When tetragonal Ra2PoO4 (I4/mmm) is calculated with r2SCAN, the volume per atom is 19.7 Å³/atom.

When tetragonal K6PbO5 (I4mm) is calculated with r2SCAN, the volume per atom is 18.6 Å³/atom.

When monoclinic Mg2Ag2Al (C2/c) is calculated with r2SCAN, the volume per atom is 18.0 Å³/atom.

When K2In3GaBr6 (C2/m) is calculated with r2SCAN+rVV10, the volume per atom is 34.3 Å³/atom.

We ran r2SCAN on tetragonal La5InS8 (I-4) and found that its volume per atom is 24.5 Å³/atom.

When triclinic zinc chromite (P1) is calculated with r2SCAN+U, the volume per atom is 10.4 Å³/atom. When ZnCr2O4 (Fd-3m) is measured, the volume is 10.32 Å³/atom (298 K, diffraction).

We ran r2SCAN on tetragonal TlBa2NbO6 (I4/m) and found that its volume per atom is 15.0 Å³/atom.

When monoclinic YAg3Sc2Te6 (C2/m) is calculated with r2SCAN+rVV10, the volume per atom is 27.2 Å³/atom.

When monoclinic C16H16N2O4Zn (P2/c) is calculated with r2SCAN+rVV10, the volume per atom is 10.2 Å³/atom.

When tetragonal Fe2AlSi (P4/mmm) is calculated with r2SCAN, the volume per atom is 10.7 Å³/atom.

When cubic Co3Te4 (Fd-3m) is calculated with r2SCAN, the volume per atom is 21.9 Å³/atom.

When rhombohedral Na3Pt10Si5 (R32) is calculated with r2SCAN, the volume per atom is 16.9 Å³/atom.